BiSb3Se6 [Cm] / PBE+D3 / V/N 28 Å^3/atom
EuPbSiO₄ [P2₁2₁2₁, No. 19] / PBE+U / formation enthalpy -2.9 eV per atom
tungsten mononitride (WN) [I4/mmm, No. 139], -1.2% (001) biaxial strain / PBE / cell length a 2.800 Å / cell parameter along the c axis 12.46 Å / density ρ 13.46 g/cm³ / mean NN distance 2.075 Å / minimum first-shell coordination distance d_min of W 2.075 Å / largest W–ligand distance in the first coordination shell 2.075 Å; vs experiment: unstrained WN (hexagonal, P-6m2): density 15940 kg/m³
GeSi5 [I-4m2], -2.25% biaxial strain in the (001) plane / SevenNet-0 (machine-learned potential) / V/N 20 Å^3/atom
niobium diselenide (NbSe₂), sheet, under an in-plane biaxial strain of +2% / PET-MAD-S 1.6 (machine-learned potential) (remark: without LO-TO splitting) / highest optical phonon frequency at Γ 271 1/cm
PtCuAl [F-43m, No. 216] / PBE (remark: without LO-TO splitting) / highest optical phonon frequency at Γ 257 1/cm
GaAlNP [Pmm2, No. 25], uniaxially strained by +0.75% along [100] / PBEsol / V/N 15 Å^3/atom
ScLuO₃ [P3m1, No. 156], under 10 GPa pressure / PBE / V/N 12 Å^3/atom
copper (Cu) / PBE / bulk modulus 139 GPa; vs experiment: bulk modulus 142 GPa (fcc)
SnGe₂Se₃ [Cm, No. 8] / PBEsol / average distance from the Se site to its 6 nearest neighbors 2.868 Å
IrPd₂NiGe₄ [Pm, No. 6] / optB86b-vdW (remark: doubtful: it includes the strain energy of another functional's geometry) / formation enthalpy -0.4 eV per atom
CsCl-type HfOs / PBE / V/N 17 Å^3/atom; vs experiment: volume 16.99 Å³/atom (diffraction)